Calculated properties

DFT-PBEsol run on TiWO5 (space group Amm2, #38) finished: ρ_calc = 5.744 g/cm3, mean NN distance = 1.877 Å, cell parameter a = 3.753 Å, lattice constant b = 3.790 Å, c lattice constant = 12.67 Å, average nearest-neighbor distance at the 5-coordinate Ti site = 1.932 Å
DFT-PBE run on PbSrZr2O6 (space group I-42m, #121) finished: ρ_calc = 6.657 g/cm3, mean NN distance = 2.216 Å, cell parameter a = 5.828 Å, c lattice constant = 8.419 Å, average nearest-neighbor distance at the 6-coordinate Zr site = 2.109 Å
DFT-PBEsol run on Sr2SnTiO6 (space group Fm-3m, #225) finished: ρ_calc = 5.764 g/cm3, mean NN distance = 2.126 Å, cell parameter a = 7.961 Å, average nearest-neighbor distance at the 8-coordinate Sr site = 2.815 Å
DFT-PBE run on LuGa2AlSe6 (space group R3, #146) finished: ρ_calc = 5.769 g/cm3, mean NN distance = 2.567 Å, cell parameter a = 6.697 Å, c lattice constant = 18.12 Å, mean first-shell distance at the Se site = 2.663 Å
DFT-PBE run on MgCdCo4O8 (space group F-43m), -0.75% biaxial strain in the (110) plane finished: ρ_calc = 5.830 g/cm3, mean NN distance = 1.944 Å, shortest bond length from Mg to its first coordination sphere = 2.004 Å, distance from magnesium to the furthest atom in its first coordination sphere = 2.015 Å, out-of-plane strain normal to (110) = 0.742 %
DFT-PBE run on WZ InP finished: ρ_calc = 4.589 g/cm3, mean NN distance = 2.576 Å, cell parameter a = 4.203 Å, c lattice constant = 6.896 Å, average nearest-neighbor distance at the 4-coordinate P site = 2.578 Å [expt.: InP (P63mc): a = 4.142, c = 6.801 Å (nanostructure, X-ray diffraction); InP (cubic, F-43m): density 4.79 g/cm³]
DFT (r2SCAN) run on VTaGe4 (space group Pmc21, #26) finished: ρ_calc = 9.022 g/cm3, mean NN distance = 2.590 Å, cell parameter a = 3.452 Å, lattice constant b = 8.730 Å, c lattice constant = 6.382 Å, average nearest-neighbor distance at the 9-coordinate Ta site = 2.741 Å
DFT (LDA) run on TaMnRuAl (space group F-43m, #216), ε_biax = -1.5% in the (001) plane finished: ρ_calc = 11.44 g/cm3, mean NN distance = 2.580 Å, shortest bond length from Mn to its first coordination sphere = 2.580 Å, distance from manganese to the furthest atom in its first coordination sphere = 2.580 Å, out-of-plane strain normal to (001) = 1.485 %
DFT (r2SCAN) run on AgTaO3 (space group R-3c, #167) finished: ρ_calc = 9.235 g/cm3, mean NN distance = 2.080 Å, cell parameter a = 5.522 Å, c lattice constant = 13.76 Å, average nearest-neighbor distance at the 6-coordinate Ag site = 2.626 Å [expt.: AgTaO3 (perovskite type): density 9.244 g/cm³ (X-ray cell volume)]
DFT (r2SCAN) run on Ta4WN5 (space group P-6m2, #187) finished: ρ_calc = 15.16 g/cm3, mean NN distance = 2.215 Å, cell parameter a = 2.933 Å, c lattice constant = 14.37 Å, average nearest-neighbor distance at the 6-coordinate W site = 2.195 Å
DFT (r2SCAN) run on Co2Al (space group P-3m1) finished: ρ_calc = 7.002 g/cm3, mean NN distance = 2.435 Å, cell parameter a = 4.016 Å, c lattice constant = 4.918 Å, average nearest-neighbor distance at the 14-coordinate Co site = 2.622 Å
DFT-PBEsol run on CoAg (space group P-6m2, #187) finished: ρ_calc = 10.04 g/cm3, mean NN distance = 2.668 Å, cell parameter a = 2.668 Å, c lattice constant = 4.475 Å, average nearest-neighbor distance at the 12-coordinate Ag site = 2.693 Å
DFT-PBE run on LaScAl2O6 (space group I-42m, #121) finished: ρ_calc = 5.340 g/cm3, mean NN distance = 1.987 Å, cell parameter a = 5.268 Å, c lattice constant = 7.480 Å, average nearest-neighbor distance at the 4-coordinate Sc site = 2.184 Å
rev-vdW-DF2 run on CuInAg (space group I4mm, #107) finished: ρ_calc = 9.254 g/cm3, mean NN distance = 2.762 Å, cell parameter a = 3.367 Å, c lattice constant = 9.063 Å, average nearest-neighbor distance at the 13-coordinate Ag site = 2.980 Å
DFT (LDA) run on AlTiCN (space group P4/mmm) finished: ρ_calc = 4.610 g/cm3, mean NN distance = 2.080 Å, cell parameter a = 2.941 Å, c lattice constant = 4.200 Å, average nearest-neighbor distance at the 6-coordinate Al site = 2.086 Å
DFT-PBE run on InScO3 (space group R3c, #161) finished: ρ_calc = 5.463 g/cm3, mean NN distance = 2.095 Å, cell parameter a = 5.467 Å, c lattice constant = 14.64 Å, average nearest-neighbor distance at the 6-coordinate In site = 2.226 Å
DFT-PBE run on RuWMo2 (space group Fm-3m, #225) finished: ρ_calc = 12.76 g/cm3, mean NN distance = 2.721 Å, cell parameter a = 6.285 Å, average nearest-neighbor distance at the 8-coordinate Ru site = 2.721 Å
DFT (r2SCAN) run on In2GaAs3 (space group P3m1, #156) finished: ρ_calc = 5.457 g/cm3, mean NN distance = 2.554 Å, cell parameter a = 4.216 Å, c lattice constant = 20.72 Å, average nearest-neighbor distance at the 4-coordinate As site = 2.586 Å
DFT-PBEsol run on TaPO (space group P21/c) finished: ρ_calc = 9.029 g/cm3, mean NN distance = 2.178 Å, cell parameter a = 6.003 Å, lattice constant b = 5.630 Å, c lattice constant = 5.024 Å, conventional unit cell angle β = 99.12 degrees
DFT-PBE run on AuCu3-type YSn3 finished: ρ_calc = 7.006 g/cm3, mean NN distance = 3.341 Å, cell parameter a = 4.725 Å, average nearest-neighbor distance at the 12-coordinate Sn site = 3.341 Å [expt.: a = 4.667 Å (experimental value quoted from Kawashima et al.)]
DFT-PBE run on Li2Sr2PAs (space group Pmm2, #25) finished: ρ_calc = 3.469 g/cm3, mean NN distance = 2.752 Å, cell parameter a = 4.307 Å, lattice constant b = 4.351 Å, c lattice constant = 7.534 Å, average nearest-neighbor distance at the 12-coordinate Sr site = 3.309 Å
DFT-PBEsol run on ordered Ga0.125Al0.875N (space group P3m1, #156) finished: ρ_calc = 3.638 g/cm3, mean NN distance = 1.897 Å, cell parameter a = 3.122 Å, c lattice constant = 20.05 Å, average nearest-neighbor distance at the 4-coordinate Ga site = 1.932 Å
PBE+D3(BJ) run on B2NAs (space group Amm2, #38) finished: ρ_calc = 3.638 g/cm3, mean NN distance = 1.582 Å, cell parameter a = 2.910 Å, lattice constant b = 6.677 Å, c lattice constant = 5.195 Å, average nearest-neighbor distance at the 3-coordinate As site = 1.901 Å
DFT-PBE run on Al2PSb (space group R3m) finished: ρ_calc = 3.395 g/cm3, mean NN distance = 2.468 Å, cell parameter a = 4.142 Å, c lattice constant = 20.41 Å, average nearest-neighbor distance at the 4-coordinate P site = 2.463 Å